Cd4Hg2S5Te [C222], neutral tellurium-on-sulfur antisite defect (site 1 of 3), 24-atom cell
functional: GW (G0W0@r²SCAN)
computed widest gap near the Fermi level: 0.976 eV
computed gap between filled and empty levels: 0.976 eV

diarsenic pentasulfide [C2/c], selenium dopant on a sulfur site (site 2 of 3), 5% Se
functional: HSE06+D3(BJ)
computed widest gap near the Fermi level: 2.038 eV
computed gap between filled and empty levels: 2.038 eV
observed: undoped As2S5 (amorphous): optical gap = 2.2 eV (optical absorption edge)

ordered Ba0.5Sr0.5Ga2O4 [Imm2]
functional: hybrid DFT (HSE06)
computed widest gap near the Fermi level: 4.943 eV
computed gap between filled and empty levels: 4.943 eV

BeZn2S3 [Imm2]
functional: DSH
computed widest gap near the Fermi level: 4.678 eV
computed gap between filled and empty levels: 4.678 eV

rutile-type zirconium(IV) oxide, neutral interstitial oxygen, 24-atom cell
functional: PBE0@PBE
computed widest gap near the Fermi level: 6.405 eV
computed gap between filled and empty levels: 6.405 eV
observed: undoped ZrO2 (P21/c): band gap = 5.5 eV

Cs3LaI6 [P42/m]
functional: hybrid DFT (HSE06)
computed widest gap near the Fermi level: 4.310 eV
computed gap between filled and empty levels: 4.310 eV

lithium yttrium tetrafluoride [I41/a], neutral lithium-on-yttrium antisite defect, 24-atom cell
functional: PBEsol0
remark: doubtful: the cell, or its vacuum, may be too small for this result
computed widest gap near the Fermi level: 6.453 eV
computed gap between filled and empty levels: 3.457 eV
observed: undoped LiYF4 (I41/a): optical gap = 10.7 eV (single crystal, reflection spectra)

Sn2Ge2STe3 [Pm]
functional: hybrid DFT (HSE06)
computed widest gap near the Fermi level: 0.845 eV
computed gap between filled and empty levels: 0.845 eV

Cs2NbOCl5 [I4mm], bromine dopant on a chlorine site (site 1 of 2), 1 in 20
functional: M05
computed widest gap near the Fermi level: 4.038 eV
computed gap between filled and empty levels: 4.038 eV

half-Heusler LuPtSb [F-43m]
functional: hybrid DFT (HSE06)
computed widest gap near the Fermi level: 0.449 eV
computed gap between filled and empty levels: 0.449 eV

MgCdSSe [Cm], neutral Se-on-S antisite (next to 2 Cd and 2 Mg), 36-atom cell
functional: hybrid DFT (HSE06)
computed widest gap near the Fermi level: 2.612 eV
computed gap between filled and empty levels: 2.612 eV

Sb2S3, neutral S vacancy (site 2 of 3) in a sheet, 30-atom cell
functional: hybrid DFT (HSE06)
computed widest gap near the Fermi level: 1.289 eV
computed gap between filled and empty levels: 1.289 eV

rock-salt strontium monoxide [Fm-3m], iridium dopant on a strontium site, 1 in 27
functional: B3PW91
remark: doubtful
computed widest gap near the Fermi level: 1.711 eV
observed: undoped SrO (rocksalt, Fm-3m): band gap = 6.1 eV (powder, O K-edge XES and XAS)

Ti3SiO8 [Pm]
functional: r²SCAN50
computed widest gap near the Fermi level: 7.853 eV
computed gap between filled and empty levels: 7.853 eV

rhombohedral lithium metaniobate [R3c], tellurium dopant on a niobium site, 7.14% Te
functional: hybrid DFT (HSE06)
computed widest gap near the Fermi level: 2.813 eV
computed gap between filled and empty levels: 1.004 eV
net spin moment of the cell: 1 μB
largest spin moment on one atom: 0.161 μB
observed: undoped LiNbO3 (ferroelectric, congruent, R3c): optical gap = 3.94 eV (UV-VIS absorption)

chalcopyrite-ordered In0.5Ga0.5As, germanium dopant on a gallium site, 10% Ge
functional: DFT (r2SCAN)
computed widest gap near the Fermi level: 0.285 eV
computed gap between filled and empty levels: 0.000 eV
observed: In0.5Ga0.5As (alloy, F-43m): band gap = 0.72 eV (polycrystal, 300 K, direct, n = 5e16 to 2.5e18 cm-3, photoconductivity)

ordered Mg0.375Cd0.375Zn0.25O [C2/m], neutral cadmium-on-zinc antisite defect, 32-atom cell
functional: r²SCAN+D3(BJ)
computed widest gap near the Fermi level: 1.688 eV
computed gap between filled and empty levels: 1.688 eV

H4CdCN2OCl2 [P-1], bromine dopant on a chlorine site (2-fold site), 1 in 8
functional: HSE06+D3(BJ)
computed widest gap near the Fermi level: 5.221 eV
computed gap between filled and empty levels: 5.221 eV

Li4RuH6 [R-3c]
functional: DD-RSH-CAM
computed widest gap near the Fermi level: 5.323 eV
computed gap between filled and empty levels: 5.323 eV

ordered Hg0.5Zn0.5Se [Pmn21]
functional: hybrid DFT (HSE06)
computed widest gap near the Fermi level: 0.813 eV
computed gap between filled and empty levels: 0.813 eV

Ba4PdP2 [I-42d], iridium dopant on a palladium site, 1 in 4
functional: hybrid DFT (HSE06)
computed widest gap near the Fermi level: 0.936 eV
computed gap between filled and empty levels: 0.000 eV

Mg2PbMnO6 [R3], bismuth dopant on a lead site, 1 in 4
functional: SCAN+rVV10
computed widest gap near the Fermi level: 0.558 eV
computed gap between filled and empty levels: 0.235 eV

RbCdCO3F [P-6c2], cesium dopant on a rubidium site, 1 in 6
functional: M06-SX
computed widest gap near the Fermi level: 5.388 eV
computed gap between filled and empty levels: 5.388 eV
observed: undoped RbCdCO3F (P-6c2): band gap = 5.35 eV (optical absorption edge)

HfSnS4 [P3m1]
functional: PBE0
computed widest gap near the Fermi level: 2.674 eV
computed gap between filled and empty levels: 2.674 eV

Ga7P3As3Sb [Imm2]
functional: DFT (r2SCAN)
computed widest gap near the Fermi level: 0.956 eV
computed gap between filled and empty levels: 0.956 eV

MgAuF5 [P-1]
functional: hybrid DFT (HSE06)
remark: doubtful
computed widest gap near the Fermi level: 4.380 eV

Cd2ZnSe3 [P31m], As substituting for Se (next to 3 Cd and 1 Zn), 1 in 18
functional: DSH
computed widest gap near the Fermi level: 0.984 eV
net spin moment of the cell: 1 μB
largest spin moment on one atom: 0.275 μB
observed: undoped Cd2ZnSe3 (alloy, P63mc): band gap = 1.99 eV (295 K, photoluminescence)

GeSiCSn [I212121], neutral germanium-on-tin antisite defect, 32-atom cell
functional: LC-ωPBE
computed widest gap near the Fermi level: 5.388 eV
computed gap between filled and empty levels: 5.388 eV

rhombohedral LaGaO3 [R-3c], Ag substituting for Ga, 1 in 8
functional: hybrid DFT (HSE06)
computed widest gap near the Fermi level: 2.742 eV
computed gap between filled and empty levels: 1.963 eV
net spin moment of the cell: 2 μB
largest spin moment on one atom: 0.845 μB
observed: undoped LaGaO3 (Pnma): band gap = 4.4 eV

NiTe2V2O10 [P-1], neutral vacant oxygen site (next to 1 Ni and 2 Te), 30-atom cell
functional: hybrid DFT (HSE06)
computed widest gap near the Fermi level: 1.475 eV
computed gap between filled and empty levels: 1.475 eV
net spin moment of the cell: 4 μB
largest spin moment on one atom: 1.705 μB

rhombohedral double perovskite Ba2BiTaO6, arsenic dopant on a bismuth site, 1 in 7
functional: hybrid DFT (HSE06)
remark: doubtful: the cell isn't fully relaxed
computed widest gap near the Fermi level: 3.953 eV
computed gap between filled and empty levels: 3.953 eV
observed: Ba2BiTaO6 (R-3): band gap = 3.2 eV (film, 40 nm, optical absorption)

CdIn2S2Se2 [C2], tellurium dopant on a sulfur site, 1 in 10
functional: r²SCAN+D3(BJ)
computed widest gap near the Fermi level: 1.565 eV
computed gap between filled and empty levels: 1.565 eV
observed: undoped CdIn2S2Se2 (phase not stated): band gap = 1.95 eV (298 K)